DFT results

monoclinic HfNbO₄ (space group C2/m); SevenNet-0+D3(BJ) (machine-learned potential); formation energy per atom: -2.9 eV/atom
trigonal GaAl₂PAs₂ (space group P3m1), ε_[0001] = -1.5%, uniaxial; PBEsol+D3; average volume per atom: 22 A^3/atom
Fe2GeSi (space group P21), at 3 GPa; DFT-PBE; total magnetic moment per atom: 0.5 μB per atom [observed: FeSi0.5Ge0.5 (alloy, P213) at ambient pressure: saturation moment per atom = 0.1 μB (polycrystal, spontaneous moment)]
monoclinic CoNiAl (space group Cm); DFT-PBE; minimum first-shell distance around Co: 2.401 Å; largest Co–ligand distance in the first coordination shell: 3.056 Å
zinc blende GaP, under biaxial strain of +2% in the (110) plane; DFT-PBEsol; average volume per atom: 21 A^3/atom [observed: unstrained GaP (F-43m): volume = 20.24 Å³/atom (diffraction)]
rhombohedral ZnGa₂S₄ (space group R3̄m); rev-vdW-DF2; average volume per atom: 20 A^3/atom
Bi2S3, sheet, -1% biaxial strain in its plane; PBE0@PBE; ionization energy: 7.1 eV
ZrS2, sheet; PET-OMat-S (machine-learned potential); average two-dimensional elastic modulus E_2D: 69.37 N/m
orthorhombic Se₂MoO₉ (space group Cmmm), under 6 GPa pressure; DFT-PBE (remark: doubtful); DOS near E_F (about ±0.4 eV): 0.232 states/eV per atom
rhombohedral ordered In₀.₅Ga₀.₅P (space group R3̄m); PET-MAD-S 1.6 (machine-learned potential); average volume per atom: 19 A^3/atom
cubic AuGaAl (space group F4̄3m), same cell size and shape as CuGaAl; SevenNet-l3i5 (machine-learned potential); Voigt–Reuss–Hill shear modulus: 15.61 GPa; isotropic Young's modulus in the Voigt–Reuss–Hill (VRH) scheme: 45.54 GPa; C11: 202.6 GPa; C12: 175.4 GPa; C44: 17.11 GPa; Poisson's ratio (Voigt–Reuss–Hill average): 0.459
trigonal ZnZrCSe (space group P3m1); DFT-PBE (remark: without LO-TO splitting); top zone-centre optical mode: 721 cm-1
monoclinic V₃Hf₂Ta₃C₈ (space group Pm), under biaxial strain of +3% in the (100) plane; PET-OMAD-S (machine-learned potential); energy relative to the unstrained structure: 33.30 meV atom⁻¹; mean biaxial stress (tension positive): 16.23 GPa
orthorhombic CoNiGe₂ (space group Pmn2₁), [001]–[010] shear strain: +6.75%; PET-OMAD-S (machine-learned potential); energy relative to the unstrained structure: 19.58 meV atom⁻¹; τ_shear: 7.264 GPa
rhombohedral VAlO₃ (space group R32), under biaxial strain of +1.5% in the (0001) plane; DFT-PBEsol; average volume per atom: 9 A^3/atom
trigonal LuF₃ (space group P3̄m1), [11̄00]–[112̄0] shear strain: +1.5%; PBE0@PBE; theoretical band gap E_g: 10.7 eV